DFT results

NaOsO3 (space group Pnma) by AM05 -> elastic constant C33 264 GPa, elastic constant C44 68.5 GPa, elastic constant C66 72.6 GPa
ICl (space group P2_1/c) by r²SCAN-L -> lattice constant a 12.392 Å, lattice constant b 4.419 Å, lattice constant c 11.836 Å, cell angle β 115.09 degrees
zircon-type YVO4 by B3LYP -> static permittivity 12 [measured: static permittivity = 11.03 (polycrystal, microwave TE01δ resonator)]
BaSm2Ti4O12 (space group Pm), on the r2SCAN+rVV10 structure by r2SCAN meta-GGA -> electronic permittivity 5.53
YNiAl2 (space group Cmcm) by DFT (PBEsol) -> energy of formation -0.7 eV per atom
corundum-type Mg4Ta2O9 (space group P-3c1), on the r2SCAN structure by PBE0 -> theoretical band gap 6.7 eV
B1 RbF by HSE06+D3 -> electronic permittivity 2.02 [measured: electronic permittivity = 1.9 (table mostly at 300 K)]
Pb2V2O5(SeO3)2 (space group P-1) by SCAN -> lattice constant a 6.838 Å, lattice constant b 7.173 Å, lattice constant c 9.840 Å, cell angle α 96.64 degrees, cell angle β 93.44 degrees, cell angle γ 95.56 degrees
spinel Sn3N4 (space group Fd-3m) by PBE0 -> isotropic shear modulus 112 GPa, isotropic Young's modulus 284 GPa, isotropic Poisson's ratio 0.263, elastic constant C11 299 GPa, elastic constant C12 149 GPa, elastic constant C13 149 GPa [measured: shear modulus = 64 GPa (γ, spinel, nanoindentation)]
melonite (NiTe2) by rVV10 -> spin moment of Ni 0.00 μB
ZrGeTe4 (space group Cmc2_1) by rev-vdW-DF2 -> energy of formation -0.5 eV per atom
TbFeO3 (space group Pnma) by PBE0 -> static permittivity 26 [measured: static permittivity = 21.7 (orthorhombic perovskite, single crystal, along c, 300 K, infrared reflectivity fit)]
monoclinic ZnAs2 by B3LYP -> theoretical band gap 1.2 eV [measured: band gap = 0.92 eV]
A15 V3Ga by r²SCAN+D3 (remark: in its own antiferromagnetic order) -> net moment 0.0 μB per atom
rock-salt TmTe (space group Fm-3m), 4f electrons in the valence by r²SCAN+rVV10 -> TO phonon at Γ 134 cm⁻¹ [measured: zone-centre TO phonon = 115 cm⁻¹ (IR reflectivity)]
tetragonal CsPb2Br5 (space group I4/mcm) by HSEsol -> elastic constant C33 14.5 GPa, elastic constant C44 8.7 GPa, elastic constant C66 16.8 GPa